Calculated properties

When Sc6PS5 in C2/m is calculated with DFT-r2SCAN, the mean atomic volume is 18 Å^3/atom.

We ran DFT-r2SCAN on NaCl-type TmS and found that its mean atomic volume is 20 Å^3/atom.

We ran r²SCAN+U on AgVO(AsO4) in No. 14 and found that its mean atomic volume is 12 Å^3/atom.

We ran DFT-r2SCAN on double perovskite Ba2DySbO6 and found that its mean atomic volume is 15 Å^3/atom. As measured, it has a volume of 14.98 Å³/atom (diffraction).

When Mg2FeSbO6 in P21/m is calculated with r²SCAN+U, the mean atomic volume is 10 Å^3/atom.

We ran DFT-r2SCAN on Co2IrGa3 in No. 123 and found that its mean atomic volume is 12 Å^3/atom.

When TiMnRu2 in No. 123 is calculated with DFT-r2SCAN, the mean atomic volume is 14 Å^3/atom.

When CsCeTe2 in R-3m is calculated with r²SCAN+rVV10, the mean atomic volume is 42 Å^3/atom.

We ran DFT-r2SCAN on Nb2Zn3Ga3 in No. 47 and found that its mean atomic volume is 15 Å^3/atom.

When KSn in No. 142 is calculated with DFT-r2SCAN, the mean atomic volume is 38 Å^3/atom. As measured, it has a volume of 37.93 Å³/atom (295 K, diffraction).

When BiCdNpO6 in No. 163 is calculated with DFT-r2SCAN, the mean atomic volume is 15 Å^3/atom.

We ran r²SCAN+rVV10 on NaLiZn2Cl6 in No. 15 and found that its mean atomic volume is 22 Å^3/atom.

We ran r²SCAN+rVV10 on SrLaAgSe3 in No. 63 and found that its mean atomic volume is 27 Å^3/atom.

When YPt7P2 in I4/mmm is calculated with DFT-r2SCAN, the mean atomic volume is 16 Å^3/atom.

When Sr2Pd6GeBi in No. 12 is calculated with DFT-r2SCAN, the mean atomic volume is 22 Å^3/atom.

We ran DFT-r2SCAN on Heusler YbPd2Sn and found that its mean atomic volume is 19 Å^3/atom. Experiment gives YbPd2Sn (Fm-3m) a volume of 17.60 Å³/atom (diffraction).

We ran r²SCAN+U on Fr2TlFeO4 in No. 82 and found that its mean atomic volume is 21 Å^3/atom.

When Sc2MgGaN in No. 123 is calculated with DFT-r2SCAN, the mean atomic volume is 16 Å^3/atom.

We ran r²SCAN+rVV10 on Ca2IClF2 in P4mm and found that its mean atomic volume is 20 Å^3/atom.

When Na21Ba14CaN6 in No. 12 is calculated with DFT-r2SCAN, the mean atomic volume is 41 Å^3/atom.

When Y8Zr in I4/mmm is calculated with DFT-r2SCAN, the mean atomic volume is 32 Å^3/atom.

When ScMgIr4 in F-43m is calculated with DFT-r2SCAN, the mean atomic volume is 16 Å^3/atom.

We ran r²SCAN+rVV10 on C28H30N4O14S2 in No. 2 and found that its mean atomic volume is 9 Å^3/atom.

We ran DFT-r2SCAN on Ba2Zn3GaSn4 in No. 115 and found that its mean atomic volume is 26 Å^3/atom.

We ran DFT-r2SCAN on La2Pd2Al in C2/c and found that its mean atomic volume is 23 Å^3/atom.

When Ca2InGaN2 in No. 99 is calculated with DFT-r2SCAN, the mean atomic volume is 17 Å^3/atom.

When Pd6Cu5Te in Immm is calculated with DFT-r2SCAN, the mean atomic volume is 14 Å^3/atom.

We ran r²SCAN+rVV10 on EuPo in No. 225 and found that its mean atomic volume is 37 Å^3/atom. As measured, EuPo (Fm-3m) has a volume of 37.93 Å³/atom (diffraction).

When Ag7Zn3Al2 in No. 2 is calculated with DFT-r2SCAN, the mean atomic volume is 17 Å^3/atom.

We ran DFT-r2SCAN on CuScW2O8 in No. 2 and found that its mean atomic volume is 12 Å^3/atom.

We ran DFT-r2SCAN on Sc3MnCo8 in No. 160 and found that its mean atomic volume is 13 Å^3/atom.

When La4Sb3O4 in No. 38 is calculated with DFT-r2SCAN, the mean atomic volume is 24 Å^3/atom.